Calculated properties

monoclinic ordered Sn<sub>0.5</sub>Ge<sub>0.5</sub>S<sub>0.5</sub>Se<sub>0.5</sub> (space group Pm), under +1.5% shear between [010] and [100] by HSE06@PBE -> calculated VBM–CBM gap 1.0 eV
Pd7Ga3 (space group C2/m), -3% biaxial strain in the (001) plane by PBEsol (remark: doubtful: the average over energy may be far from the value at the Fermi level itself, and can even change the other way) -> DOS near E<sub>F</sub> (about ±0.2 eV) 0.284 states/eV per atom
In2ClI (space group Amm2) by r2SCAN+rVV10 -> directionally averaged hole effective mass (harmonic mean) 0.305 m₀
monoclinic HfO2 (space group P21/c), +1.6% uniaxial strain along [010] by PBE -> directionally averaged hole effective mass (harmonic mean) 2.732 m₀, elastic strain energy 2.420 meV/atom, uniaxial stress (+ tensile, − compressive) 4.165 GPa
rhombohedral Au (gold) (space group R-3m) by PBEsol -> wavenumber of the lowest-lying optical phonon at the Brillouin zone centre (negative if imaginary) 35.26 cm-1
α-quartz SiO2 (space group P3221) by PW91 -> cell volume per atom 13 Å³/atom [expt.: volume = 12.56 Å³/atom (diffraction)]
orthorhombic InSbTe<sub>3</sub> (space group Amm2) by PBE (remark: doubtful) -> DOS near E<sub>F</sub> (about ±0.2 eV) 0.258 states/eV per atom
trigonal Pb<sub>2</sub>CaSb<sub>2</sub> (space group P-3m1) by PBEsol -> cell volume per atom 33 Å³/atom
monoclinic Hg<sub>3</sub>S<sub>2</sub>Te (space group C2), C2-type order, 13% pairs of dissimilar atoms by LDA -> ΔH<sub>f</sub> -0.2 eV/atom
hexagonal NbSSe (space group P-6m2) by revPBE -> DOS near E<sub>F</sub> (about ±0.2 eV) 0.879 states/eV per atom
rhombohedral NbTaCuNaO<sub>6</sub> (space group R3) by LDA+U -> electron band mass 0.81 m₀
Y2TaNbO8 (space group C2), +2.25% biaxial strain in the (010) plane, other dimensions held by PBE -> calculated VBM–CBM gap 3.7 eV